- monoclinic Nb2Mo4IrGa in Pm: r2SCAN volume per atom 15.8 A^3/atom
- Ga2SeS in Cm: rev-vdW-DF2 volume per atom 23.0 A^3/atom
- MnP-type PdSi, [001] axis strained uniaxially by -1.2%: HSE06 volume per atom 14.6 A^3/atom [experimental value: unstrained PdSi (Pnma): volume = 14.65 Å³/atom (diffraction)]
- monoclinic CsHF in C2/m: SOGGA volume per atom 22.5 A^3/atom
- tetragonal BaCa4Cd in P4/mmm: HSE06 volume per atom 42.1 A^3/atom
- tetragonal Al2BP2As in I-4m2: r2SCAN volume per atom 18.1 A^3/atom
- tetragonal Al5Ni in P4/mmm: PET-OMat-S (machine-learned potential) volume per atom 14.9 A^3/atom
- orthorhombic Si7C in Pmm2: HSE06 volume per atom 17.2 A^3/atom
- trigonal CuAu2BiIn in P3m1: r2SCAN volume per atom 21.1 A^3/atom
- MgLaPt in P4/nmm: MACE-MPA-0 (machine-learned potential) volume per atom 23.6 A^3/atom
- wolframite-type MgMoO4 in P2/c: r2SCAN+rVV10 volume per atom 10.8 A^3/atom [experimental value: MgMoO4 (C2/m): volume = 13.23 Å³/atom (293 K, diffraction)]
- monoclinic AgBS2 in C2/c, -3% (001) biaxial strain: LDA volume per atom 17.3 A^3/atom